According to PET-OMat-S (machine-learned potential), WNb3O8 [Pmmm] (remark: without LO-TO splitting) has a top optical phonon of 682 cm⁻¹. At the PBEsol level, AgAlTe2 [P-3m1] (remark: without LO-TO splitting) shows a top optical phonon of 276 cm⁻¹. At the PET-OMAD-S (machine-learned potential) level, ZnGeN2 [P-6m2] (remark: without LO-TO splitting) shows a top optical phonon of 520 cm⁻¹. When ZnGeN2 (Pna21) is measured, the highest zone-centre phonon is 785.9 cm⁻¹ (single crystal, polarized micro-Raman). At the PBEsol level, AlGa3P4 [P-43m] (biaxially strained by +2.4% in the (001) plane, cell otherwise fixed) (remark: without LO-TO splitting) shows a top optical phonon of 404 cm⁻¹.